monoclinic As2MgSe4 (C2/m) | r²SCAN with the gap of HSE06, with independent particles | highest principal refractive index at 1310 nm 3.45
tetragonal ordered In0.5Ga0.5N (I-42d), (102) facet | DFT (r2SCAN) | ionization energy 5.5 eV
monoclinic caesium tantalate (CsTaO3) (P21/c) | Boltzmann equation in the hybrid HSE06 | share of the lattice thermal conductivity that is tunnelling between modes at 300 K by the Boltzmann equation in HSE06 26.10 % | ratio of the best direction's lattice thermal conductivity to the worst's at 300 K by the Boltzmann equation in HSE06 3.05 | lattice thermal conductivity in its worst direction at 300 K by the Boltzmann equation in HSE06 0.44 W/(m K) | mean width of the phonons, as a share of their frequency, at 300 K by the Boltzmann equation in HSE06 2.92 % | mean lattice thermal conductivity in HSE06 at 300 K 0.77 W/(m K)
orthorhombic BaS2SeSn (Pnma) | HSE06+D3 | theoretical least direct gap 1.52 eV | theoretical band gap with spin-orbit coupling 1.05 eV | density 5.42 g/cm³ | energy above competing phases 5 meV/atom
tetragonal C4Ta5 (I4/m) | DFT (r2SCAN) | volume 12 Å³ per atom
orthorhombic Br4Cl6Cs4Mg3 (Cmce) | DFT (r2SCAN) | bulk modulus 17 GPa
hexagonal CaO2Ti (P63/mmc) | hybrid DFT (HSE06) | theoretical band gap 1.2 eV
Ti4O7 (P1), gap: own, wavelength: 589, thickness: 30 | r²SCAN+U | theoretical height of the onset of absorption above the band gap 0.06 eV | theoretical Kane energy of the transition across the least direct gap 0.03 eV | refractive index at 589 nm 1.99 | birefringence at 589 nm 0.523
TiGeO4 (Cmmm) | hybrid DFT (HSE06) | theoretical band gap 2.9 eV
monoclinic Al2F7Li (C2/c) | DFT (r2SCAN) | bulk modulus 58 GPa
tetragonal BiNd2O2 (I4/mmm), (105) facet | DFT (PBEsol) | work function 3.4 eV
BaNiO3 (Pn-3) | hybrid DFT (HSE06) | volume 13 Å³ per atom; vs lab value: BaNiO3 (P63mc): volume 13.20 Å³/atom (diffraction)